First-principles data

SiSn [Imm2] (at 1 GPa) was studied in r²SCAN (remark: doubtful: the gap is so narrow that the bands may be crossed or inverted), where its calculated energy gap equals 0.13 eV.
Within DD-PBE0, cubic double perovskite strontium aluminum niobate (+1.6% uniaxial strain along [110], other dimensions held) is found to have a calculated energy gap of 5.07 eV.
tetragonal SrAgZn [P4/nmm] (on the lattice of SrPtZn) was studied in HSE, where its calculated energy gap equals 0.00 eV.
orthorhombic Sc2ZrMg [Pmmm] was studied in MS-B86bl, where its calculated energy gap equals 0.00 eV.
Measurements on WS2 (P63/mmc) find a band gap of 1.49 eV (scanning tunnelling spectroscopy). Within optB88-vdW, 1T-tungsten(IV) sulfide is found to have a calculated energy gap of 0.00 eV.
tetragonal LiAg2NbS4 [P-42m] was studied in HSE, where its calculated energy gap equals 2.46 eV.
SnPAsO6 [P312] (on the lattice of SnVAsO6) was studied in HISS (remark: doubtful), where its calculated energy gap equals 1.70 eV.
Within GGA-PBEsol, monoclinic CaP4 [P21/c] is found to have a calculated energy gap of 0.25 eV.
Within MS-PBEl, cubic indium orthovanadate [F-43m] is found to have a calculated energy gap of 3.90 eV.
trigonal Pt3MoSe2Te6 [P3m1] was studied in HSE, where its calculated energy gap equals 0.00 eV.
monoclinic ordered Pb2Si0.5Ge2.5 [Cm] was studied in HSE, where its calculated energy gap equals 0.00 eV.
Within HSE, orthorhombic Na2Pd3O4 [Immm] (-2% uniaxial strain along [001]) is found to have a calculated energy gap of 1.98 eV.
Within DD-RSH-CAM, hexagonal Na3Sr3P2Sb [P-62m] is found to have a calculated energy gap of 1.69 eV.
Within DD-r2SCANH, monoclinic GeBiTe2Se [C2] (+0.5% biaxial strain in the (001) plane) is found to have a calculated energy gap of 0.80 eV.
Within M05, monoclinic PbSiO4 [P2/c] is found to have a calculated energy gap of 3.41 eV.
Experiment gives unstrained AgAlO2 (β, cristobalite type) a band gap of 2.83 eV. Within PBE0, AgAlO2 [P63/mmc] (+3.38% shear strain between [11-20] and [0001]) is found to have a calculated energy gap of 3.62 eV.
In the lab, unstrained V2O3 (phase not stated) shows a band gap of 0.6 eV (approximate, insulating phase below about 150 K). karelianite (divanadium trioxide) (+1% biaxial strain in the (11-20) plane) was studied in mBEEF, where its calculated energy gap equals 0.00 eV.
B2NP [P3m1] (+2% biaxial strain in the (10-10) plane) was studied in HSE, where its calculated energy gap equals 1.03 eV.
monoclinic Na2Al2SSe3 [C2] (on the lattice of Ag2Al2SSe3) was studied in DSH, where its calculated energy gap equals 5.21 eV.
Within DFT-LDA, Zr2Ti2SiGe [Imma] is found to have a calculated energy gap of 0.00 eV.
In experiments on BiSI (Pnma), the band gap is 1.59 eV. Within SOGGA, trigonal bismuth thioiodide [P3m1] is found to have a calculated energy gap of 1.81 eV.
tetragonal CsAgPo [P4/nmm] (+3% biaxial strain in the (001) plane, other dimensions held) was studied in TASK, where its calculated energy gap equals 1.64 eV.
Within HSE, trigonal Ag4In3GaO8 [P-3m1] is found to have a calculated energy gap of 1.68 eV.
monoclinic Sr6S5 [C2/m] was studied in DFT-LDA (remark: doubtful: the gap is so narrow that the bands may be crossed or inverted), where its calculated energy gap equals 0.03 eV.
Within r2SCAN+SOC, trigonal Mg2Y3Al [P-3m1] (on the lattice of Mg2Y3In) is found to have a calculated energy gap of 0.00 eV.
Within r²SCAN, orthorhombic Li3Rh6SiGe2 [Immm] is found to have a calculated energy gap of 0.00 eV.
In the lab, unstrained CdS (hexagonal, P63mc) shows a band gap of 2.42 eV. Within GLLB-SC, hexagonal cadmium monosulfide (+1.5% shear strain between [0001] and [1-100]) is found to have a calculated energy gap of 2.38 eV.
Within GGA-PBEsol, tetragonal PtAg2In [I-4m2] (remark: doubtful: it relaxed to a cell whose proportions differ from the given one's by over 8%) is found to have a calculated energy gap of 0.00 eV.
Within HSE12s+SOC, SrCaPd2Si2 [P4mm] is found to have a calculated energy gap of 0.00 eV.
Within r2SCAN+D3(BJ)-ATM+SOC, orthorhombic Mo6B3C [Amm2] (-1% biaxial strain in the (001) plane) is found to have a calculated energy gap of 0.00 eV.
orthorhombic Ge2Si [Imma] was studied in DFT-LDA, where its calculated energy gap equals 0.39 eV.
orthorhombic ScLu2TaO7 [Cmcm] was studied in HSE, where its calculated energy gap equals 4.68 eV.